Simulation summary

At the r2SCAN level, SrNiO2 (space group Cmcm) shows an atomic volume of 13 A^3/atom. Experiment gives it a volume of 14.34 Å³/atom (diffraction).
At the PET-OMAD-S (machine-learned potential) level, CaLiAs (space group P-6m2) shows an atomic volume of 21 A^3/atom.